Simulation summary

## Ge$_2$C$_3$ (R3m, rhombohedral), at a pressure of 6 GPa
rVV10 results
ΔV/V$_0$: -5.671 %

## Al$_2$YLuO$_6$ (Pm, monoclinic)
MACE-MPA-0 (machine-learned potential) results
lowest zone-centre optic mode frequency (negative when imaginary): 77.79 1/cm

## NbMoS$_4$ (P-6m2, hexagonal)
PBE+D3(BJ) results
remark: without LO-TO splitting
highest Γ-point phonon frequency: 445 1/cm

## ordered W$_{0.5}$Mo$_{0.5}$S$_2$ (C2/m, monoclinic)
GFN1-xTB (tight binding) results
calculated electronic band gap: 1.48 eV
measured: W0.5Mo0.5S2 (alloy, P63/mmc): band gap = 1.4 eV (photoluminescence at ambient conditions)

## Cu$_2$InAlO$_4$ (C2/m, monoclinic), (001) biaxial strain, ε = -1%
HSE06 results
calculated direct band gap: 2.720 eV

## Li$_2$ScTaS$_4$ (P2/m, monoclinic), uniaxial [010] strain of +1.5%
PET-MAD-S 1.6 (machine-learned potential) results
ΔE vs. the undeformed cell: 1.442 meV per atom
σ$_{uniaxial}$ (tensile > 0): 1.867 GPa

## ordered Si$_{0.5}$Ge$_{2.5}$N$_4$ (Cc, monoclinic), (001) biaxial strain, ε = -1.6%
r2SCAN results
calculated electronic band gap: 3.61 eV

## ordered SnS$_{0.25}$Se$_{0.75}$ (Pm, monoclinic)
GLLB-SC results
average electron effective mass: 0.19 m_0

## Ti$_3$GeO$_8$ (Cmmm, orthorhombic), keeping the Sn$_3$GeO$_8$ lattice
MACE-MPA-0+D3(BJ) (machine-learned potential) results
lowest zone-centre optic mode frequency (negative when imaginary): -226.6 1/cm

## Re$_5$FeSn$_2$ (Amm2, orthorhombic), at a pressure of 15 GPa
PBE results
total magnetic moment per atom: 0.24 μB/atom

## Fe3Co2Mn (P4/mmm), -2% biaxial strain in the (001) plane
MEAM (force field) results
cell volume per atom: 11.6 Å^3/atom

## zincblende ZnO
WC results
cell volume per atom: 11.8 Å^3/atom
measured: ZnO (P63mc): volume = 11.90 Å³/atom (293 K, diffraction)

## Ga4PAsSb2 (Cm), +1.6% biaxial strain in the (001) plane
PBEsol results
cell volume per atom: 25.2 Å^3/atom

## antifluorite Be$_2$C
GW (G0W0@PBE) results
calculated electronic band gap: 1.95 eV

## TiMoS4 (Cm)
r²SCAN+D3(BJ) results
cell parameter a: 12.09 Å
b: 3.222 Å
lattice parameter c: 5.684 Å
mass density: 4.138 g/cm3
mean NN distance: 2.400 Å
angle β between the conventional lattice vectors a and c: 99.52 deg

## Cd3InAlO6 (R3m)
r2SCAN results
calculated direct band gap: 0.564 eV